Al2TeO6 [Pnma] by r2SCAN → calculated density 5.25 g/cm3, ΔE vs. competing phases 44 meV atom⁻¹, cohesive energy E_c 5.28 eV/atom
AgBi11Ta4O28 [P1], (010) surface by r2SCAN → surface energy σ 0.61 J/m^2
TiVSbO6 [P-421m] by r2SCAN+U (remark: the magnetic order is undecided) → net spin moment 0.00 μB per atom
Hf4P2N3 [R-3m] by r2SCAN → enthalpy of formation -1.40 eV/atom
Cd3BeTe4 (cadmium beryllium telluride) [Pmn21] by r2SCAN+rVV10 → calculated density 5.73 g/cm3, ΔE vs. competing phases 14 meV atom⁻¹, cohesive energy E_c 2.73 eV/atom
B2AsP [Pna21] by r2SCAN+rVV10 → shear modulus of elasticity 156 GPa, elastic modulus 353 GPa
MoB2O6 [P-1] by r2SCAN → enthalpy of formation -2.24 eV/atom
6H-gallium arsenide by r2SCAN → shear modulus of elasticity 48 GPa, elastic modulus 117 GPa [experimental value: GaAs (F-43m): shear modulus = 46.6 GPa; GaAs (zincblende, F-43m): Young's modulus = 120 GPa]
Y-Zr-Ni compound YZrNi2 [P21/m] by r2SCAN → enthalpy of formation -0.41 eV/atom
Be12Hf13Te12 (beryllium hafnium telluride) [Pmmn] by r2SCAN+rVV10 → calculated density 8.69 g/cm3, ΔE vs. competing phases 52 meV atom⁻¹, cohesive energy E_c 5.02 eV/atom, total density of states (TDOS) at E_F 0.29 per eV per atom
Co3(HPO3)2(OH)2 [R-3m] by r2SCAN+U+rVV10 → bulk modulus B 35 GPa
Sb(SeO3)F3 [P-3] by vdW-DF-cx → enthalpy of formation -1.49 eV/atom
Cs2H(NH2) [Pnna], (121) face by HSE06, as a correction to r2SCAN → HSE06 ionisation potential (IP) for the lowest-energy facet 3.42 eV, HSE06 electron affinity -0.10 eV
Ti3BN [Cmcm] by PBEsol → calculated band gap 0.00 eV
PbCd2HfO6 (lead cadmium hafnium oxide) [P21/c] by r2SCAN → net spin moment 0.00 μB per atom
Ca-Cu-In compound CaCu9In2 [P4/mbm] by r2SCAN → calculated density 8.00 g/cm3, ΔE vs. competing phases 33 meV atom⁻¹, cohesive energy E_c 3.61 eV/atom, total density of states (TDOS) at E_F 0.36 per eV per atom
BaHoCuTe3 (barium holmium copper telluride) [Cmcm] by HSE06 → calculated density 6.64 g/cm3, ΔE vs. competing phases -39 meV atom⁻¹
Ni2SiP [Pbca], (001) face by the study of adsorption in HSE06 (starting from r2SCAN's structures) → ΔE_Cl* (HSE06) -1.19 eV, energy of adsorption of OH from the Heyd–Scuseria–Ernzerhof (HSE06) functional -1.16 eV, ΔE_ads(Cl) − ΔE_ads(OH) (HSE06) -0.03 eV
BaNbW2N6 (barium niobium tungsten nitride) [P63/mcm], (11-24) face by r2SCAN (remark: perhaps lowered by a distortion) → surface energy σ 0.14 J/m^2
LiBSe2 [P-4m2] by r2SCAN+rVV10 → net spin moment 0.00 μB per atom
thallium(III) phosphate [Cmcm], start: r²SCAN by G0W0@r2SCAN → lowest direct QP gap from one-shot GW starting from r2SCAN 3.67 eV, difference between the direct and fundamental band gaps (G0W0 from r2SCAN) 0.45 eV
Y24UMo3O48 (yttrium uranium molybdenum oxide) [R-3] by r2SCAN → calculated density 5.50 g/cm3, ΔE vs. competing phases 1 meV atom⁻¹, cohesive energy E_c 7.02 eV/atom
Li4HgCdSn2S8 [P1] by DD-r2SCANH with spin-orbit coupling → calculated band gap 3.59 eV
Mg13TeS12 [C2/m] by r2SCAN → enthalpy of formation -1.60 eV/atom